Calculated properties

CdZnGa<sub>6</sub> (#123) was studied in WC (remark: doubtful: it includes the strain energy of another functional's geometry), where its formation energy equals 0.05 eV per atom.
SrCaRh<sub>2</sub>Zn (#44) was studied in AM05, where its formation energy equals -0.32 eV per atom.
Within PBEsol, Ti<sub>3</sub>Cu<sub>4</sub> (#139) is found to have a formation energy of -0.14 eV per atom. Measurements on it find a formation enthalpy of -68 kJ/mol (calorimetry).
TaPt (#123) was studied in MS0, where its formation energy equals -0.75 eV per atom.
HfZr<sub>2</sub>Pt<sub>3</sub>Ni<sub>3</sub>Zn<sub>3</sub> (#44) was studied in r2SCAN+rVV10, where its formation energy equals -0.66 eV per atom.
K<sub>4</sub>SeS<sub>5</sub> (#8) was studied in PET-MAD-S 1.6 (machine-learned potential), where its formation energy equals -1.00 eV per atom.
CuInPbTe3Se (P1) was studied in SCAN+rVV10 (remark: doubtful: it includes the strain energy of another functional's geometry), where its formation energy equals -0.19 eV per atom.
Within rev-vdW-DF2, InGaAs<sub>2</sub> (#122) (remark: doubtful: it includes the strain energy of another functional's geometry) is found to have a formation energy of -0.22 eV per atom.
Within WC, In2GaAlAs3P (Cm) (remark: doubtful: it includes the strain energy of another functional's geometry) is found to have a formation energy of -0.29 eV per atom.
Within PBEsol, PbZnSSe (P3m1) is found to have a formation energy of -0.57 eV per atom.
NaAcTe<sub>2</sub> (#194) was studied in r2SCAN, where its formation energy equals -1.64 eV per atom.
TiIr<sub>4</sub>Al<sub>5</sub> (#123) was studied in OFR2, where its formation energy equals -0.85 eV per atom.
Within optPBE-vdW, SnZrS3Se (Cm) is found to have a formation energy of -1.00 eV per atom.
InSn (#194) was studied in optB86b-vdW, where its formation energy equals 0.08 eV per atom.
Within HSE06, Nb2Si (P63/mmc) (remark: doubtful: it includes the strain energy of another functional's geometry) is found to have a formation energy of -0.42 eV per atom.
CuAgSe<sub>4</sub>O<sub>10</sub> (#2) was studied in MACE-MPA-0+D3(BJ) (machine-learned potential), where its formation energy equals -0.84 eV per atom.
Ni<sub>2</sub>CoIn<sub>3</sub> (#65) was studied in PBEsol, where its formation energy equals -0.12 eV per atom.
Within LAK, Ta2Nb3V (R-3m) (remark: doubtful: it includes the strain energy of another functional's geometry) is found to have a formation energy of 0.11 eV per atom.
Within r2SCAN, In5Ga2As3Bi4 (R3m) is found to have a formation energy of -0.14 eV per atom.
Within HSE06, CaZrTiPt<sub>2</sub> (#119) is found to have a formation energy of -0.88 eV per atom.
AsVO<sub>4</sub> (#141) was studied in r2SCAN, where its formation energy equals -1.74 eV per atom.
Within r2SCAN+rVV10, Hf<sub>3</sub>VC<sub>2</sub>Si<sub>2</sub> (#156) is found to have a formation energy of -0.77 eV per atom.
Within r2SCAN, CsRbK<sub>2</sub>S<sub>2</sub> (#99) is found to have a formation energy of -1.23 eV per atom.
Within SCAN+rVV10, SnSi<sub>2</sub>O<sub>6</sub> (#5) is found to have a formation energy of -2.56 eV per atom.